DFT results

formula; symmetry; system; observed; method; remark; result
IrPd; R-3m; -; -; PET-MAD-S 1.6 (machine-learned potential); -; atomic volume 14.5 A^3/atom
InTe; R3m; -; InTe (Fm-3m): volume 29.22 Å³/atom (diffraction); PBE+D3(BJ); -; atomic volume 35.2 A^3/atom
1T-TiSe2; P-3m1; sheet, 4 layers; -; GGA-PBE; -; DOS near EF (about ±0.2 eV) 0.300 states/eV per atom
MoReS8W2; Pm; sheet, 1-layer slab; -; PET-OMat-S (machine-learned potential); doubtful: it includes the strain energy of another functional's geometry; ΔEf -0.74 eV atom⁻¹
NbO5V; Cm; -; -; GGA-PBEsol; -; calculated minimum direct band gap 1.915 eV
O3SrTi; P4/mbm; fluorine substitutional on oxygen (site 2 of 2), 1 in every 18 substituted; -; HSE; doubtful; "net spin magnetic moment per cell 0.500 μB; maximum spin magnetic moment on a single atom 0.096 μB"
TaW2; Fmmm; (001) surface, 20.2 Å film; -; PET-OMat-S (machine-learned potential); -; surface energy per unit area 3.20 J/m^2
PdPtW; Imm2; -; -; GGA-PBEsol; -; atomic volume 14.8 A^3/atom
B2NP; R3m; (11-20) face, 5.8 Å slab; -; GGA-PBEsol; -; CBM depth below vacuum 4.28 eV
Li2Ag; R3m; (11-20) surface, 4.4 Å film; -; GGA-PBE; -; calculated electronic band gap 0.00 eV
In2Sb3; P-3m1; (10-11) face, 10.7 Å slab; -; AM05; -; calculated electronic band gap 0.00 eV
HfS2TaTe2; P2/m; sheet, 2 ML; -; r2SCAN+D3(BJ); -; DOS near EF (about ±0.2 eV) 0.480 states/eV per atom